ScAl3N4 [Amm2] | LDA (remark: doubtful: the cell and its end members may not have kept one structure) | excess enthalpy over a mechanical mixture of P42/mnm AlN and P42/mnm ScN: 70.25 meV/atom
NbAu2 [Immm] | r2SCAN (remark: without LO-TO splitting) | highest phonon wavenumber at q = 0 (without LO–TO splitting): 170 1/cm
LaCeIr2Ga6 [Amm2], +1% (001) biaxial strain | SOGGA | density of states within about 0.2 eV of the Fermi energy: 0.946 states/eV per atom | strain energy per atom: 1.222 meV/atom | mean in-plane normal stress in the tension-positive convention: 0.927 GPa
SrRuP [P4/nmm] | PBEsol | calculated bandgap: 0.00 eV
Cs2Bi2O5 [P1] | WC | E_f: -1.27 eV per atom
ZrNbGa4 [F-43m] | HSE06 | bulk elastic modulus: 137 GPa
B2 CoGa [Pm-3m] | PET-OMAD-S (machine-learned potential) | bulk elastic modulus: 181 GPa
chalcopyrite MgSiP2 [I-42d], -2% uniaxial strain along [110] | AM05 | average volume per atom: 21.0 Å3/atom; vs expt.: unstrained MgSiP2 (I-42d): volume 20.65 Å³/atom (diffraction)
ScYAuAg [F-43m] | HSE06 (remark: doubtful: it includes the strain energy of another functional's geometry) | E_f: -0.59 eV per atom
NbCo2Cu [P4/mmm] | LDA | E_f: -0.16 eV per atom
hafnium diantimonide [P4/nmm], sheared by +2.25% between the [110] and [001] axes | r2SCAN | lowest zone-center optical phonon frequency (negative if imaginary): 55.02 1/cm
NiCo2Si2 [P3m1] | PET-OMat-S (machine-learned potential) | E_f: -0.37 eV per atom
KNa2P [Pmmn] | r2SCAN | E_f: -0.41 eV per atom
NiAs-type aluminium arsenide [P63/mmc], +2% uniaxial strain parallel to [0001] | r2SCAN (remark: doubtful) | strain energy per atom: 2.528 meV/atom
hexagonal diamond Si [P63/mmc], -1.5% biaxial strain in the (0001) plane | EDIP (force field) | strain energy per atom: 6.331 meV/atom | mean in-plane normal stress in the tension-positive convention: -3.433 GPa
BaHfN2O8 [C2/m] | PBEsol | calculated bandgap: 3.19 eV
Mg5ZnO6 [R32], +1% biaxial strain in the (0001) plane | PET-OMat-S (machine-learned potential) | orientation-averaged phonon thermal conductivity at 300 K: 20.71 W/m-K | in-plane (⊥ c) lattice thermal conductivity at 300 K: 15.05 W/m-K | lattice thermal conductivity in the c direction at 300 K: 32.05 W/m-K | isotropic average of the lattice thermal conductivity tensor at 300 K in the absence of isotopic disorder: 21.27 W/m-K
BaCaZn2Ge2 [P-3m1] | PBEsol | E_f: -0.54 eV per atom
Be2Al2Si2P5N [P1], -3.6% uniaxial strain parallel to [100] | M08-HX | calculated min. direct gap: 3.932 eV
LuAlTa2O8 [P2/m] | r2SCAN (remark: without LO-TO splitting) | highest phonon wavenumber at q = 0 (without LO–TO splitting): 838 1/cm
LiNbO3-type zinc tin trioxide | r2SCAN | static dielectric constant: 15.8
Ca5STe4 [I-4m2] | PET-OMAD-S (machine-learned potential) (remark: without LO-TO splitting) | highest phonon wavenumber at q = 0 (without LO–TO splitting): 324 1/cm
Ru2Pt3 [R-3m], +0.8% (0001) biaxial strain | HSE06 | density of states within about 0.2 eV of the Fermi energy: 0.810 states/eV per atom | strain energy per atom: 3.405 meV/atom | mean in-plane normal stress in the tension-positive convention: 4.627 GPa
SrAuH3 [R3m] | HSE06 | mean distance to the closest neighbouring atom: 1.881 angstrom | length of lattice vector a: 5.514 angstrom | average distance from the Sr site to its 9 nearest neighbors: 2.746 angstrom
AlTi5 [P-6m2], pressurized to 10 GPa | PBEsol | average volume per atom: 15.4 Å3/atom
Be2Zn2TeSe3 [Pm], +1% (100) biaxial strain | r2SCAN | calculated min. direct gap: 1.919 eV
CaGeF6 [R-3] | r2SCAN | c-axis lattice parameter: 14.17 angstrom | crystal density: 3.284 g/cm^3 | mean distance to the closest neighbouring atom: 1.857 angstrom | closest interatomic contact involving calcium: 2.259 angstrom; vs expt.: c = 13.98 Å (LiSbF6 type)
NbTi4Mo [P3m1] | PET-OMat-S (machine-learned potential) | average volume per atom: 16.8 Å3/atom
Hf3Ge3N8 [R-3m] | HSE12s+SOC | calculated bandgap: 0.69 eV
4H-carborundum, +2.4% uniaxial strain parallel to [11-20] | ωB97X | calculated bandgap: 7.92 eV; vs expt.: unstrained SiC (4H, P63mc): band gap 3.26 eV (below 5 K)
Pb2SbBr [R-3m] | LDA (remark: doubtful: it includes the strain energy of another functional's geometry) | E_f: -0.41 eV per atom
rhombohedral BaTiO3 [R3m], +2.25% uniaxial strain along [11-20] | PBEsol | lowest zone-center optical phonon frequency (negative if imaginary): 106.3 1/cm | mean clamped-ion dielectric constant: 5.876 | zero-frequency electronic refractive index (directional average): 2.424; vs expt.: unstrained BaTiO3 (P4mm): electronic permittivity 5.4, refractive index 2.49 (at 514 nm)